Computed values

We ran vdW-DF-cx on MnP-type PtSi and found that its lattice constant a is 5.617 Å, its cell parameter along the b axis is 3.608 Å and its c lattice constant is 5.936 Å. Measurements on it find a = 5.595, b = 3.603, c = 5.932 Å (diffraction, on the paper's own axes).

We ran MS2 on B20 CrSi and found that its lattice constant a is 4.592 Å. In the lab, it shows a = 4.629 Å (cubic B20, X-ray diffraction).

When Nb5Si3 (I4/mcm, No. 140) is calculated with r²SCAN, the lattice constant a is 6.586 Å and the c lattice constant is 11.882 Å. When it is measured, a = 6.571, c = 11.889 Å (α, Cr5B3 type).

We ran rVV10 on CdI2-type PdTe2 and found that its lattice constant a is 4.142 Å and its c lattice constant is 5.302 Å. When it is measured, a = 4.037, c = 5.132 Å (merenskyite).

When AlB2-type ScB2 is calculated with revPBE, the lattice constant a is 3.157 Å and the c lattice constant is 3.545 Å. Experiment gives ScB2 (P6/mmm) a = 3.146, c = 3.517 Å (AlB2 type).

When PrNi (Cmcm) is calculated with HSEsol, the lattice constant a is 3.738 Å, the cell parameter along the b axis is 10.427 Å and the c lattice constant is 4.391 Å. Experimentally, PrNi (Cmcm) has a = 3.831, b = 10.543, c = 4.369 Å (diffraction, on the paper's own axes).

We ran r2SCAN+D4 on EuZnGeS4 (Fddd) and found that its lattice constant a is 12.144 Å, its cell parameter along the b axis is 20.317 Å and its c lattice constant is 20.364 Å. In experiments on EuZnGeS4 (Fddd), a = 12.234, b = 20.398, c = 20.682 Å (296 K, diffraction, on the paper's own axes).

When rock salt PbTe is calculated with r2SCANh, the lattice constant a is 6.523 Å. Experiment gives it a = 6.46 Å (single crystal, 300 K).

When Ti2AlC MAX phase (P63/mmc, No. 194) is calculated with revTPSS, the lattice constant a is 3.048 Å and the c lattice constant is 13.659 Å. As measured, it has a = 3.04, c = 13.6 Å (powder, XRD).

We ran HSE06 on γ-Si3N4 (Fd-3m, No. 227) and found that its lattice constant a is 7.707 Å. In the lab, it shows a = 7.738 Å (γ, spinel).

When CdCl2 (R-3m, No. 166) is calculated with HSE06, the lattice constant a is 3.886 Å and the c lattice constant is 20.092 Å. Measurements on CdCl2 (R-3m) find a = 3.85, c = 17.46 Å (CdCl2 type).

When La5Si3 (I4/mcm, No. 140) is calculated with PBE, the lattice constant a is 8.016 Å and the c lattice constant is 13.908 Å. As measured, it has a = 7.976, c = 14.107 Å (diffraction).

When SmNbO4 (C2/c, No. 15) is calculated with PBEsol, the lattice constant a is 7.106 Å, the cell parameter along the b axis is 11.118 Å, the c lattice constant is 5.106 Å and the angle β between lattice vectors a and c is 130.97 deg. Measurements on it find b = 11.18 Å (powder XRD, on the paper's own axes).

We ran r2SCAN+D4 on hexagonal Laves phase LaOs2 and found that its lattice constant a is 5.330 Å and its c lattice constant is 9.285 Å. Measurements on it find a = 5.419, c = 9.083 Å (MgZn2 type (C14)).

When C15 LaPt2 (Fd-3m, No. 227) is calculated with LAK, the lattice constant a is 7.948 Å. In the lab, it shows a = 7.776 Å (C15).

When Fe3C-type Pd3Si is calculated with r²SCAN, the lattice constant a is 5.864 Å, the cell parameter along the b axis is 7.556 Å and the c lattice constant is 5.272 Å. As measured, it has a = 5.735, b = 7.555, c = 5.26 Å (diffraction, on the paper's own axes).